Simulation summary

We ran DFT-HSE06 on Tl2TeBr6 [P4/mnc] and found that its calculated band gap Eg is 2.63 eV. In experiments on it, the optical gap is 2.06 eV (optical).

We ran DFT-PBE on CaPt [No. 194] and found that its net magnetization is 0.00 μB/atom.

When TiVB4 [Pmmm] (no spin) is calculated with DFT-r2SCAN, the average volume per atom is 8.1 Å³/atom.

When Li2SeBr6 [No. 148] is calculated with r²SCAN+rVV10, the theoretical density is 4.10 g/cm3, the energy relative to the most stable decomposition products is -7 meV/atom and the cohesion energy is 2.51 eV per atom.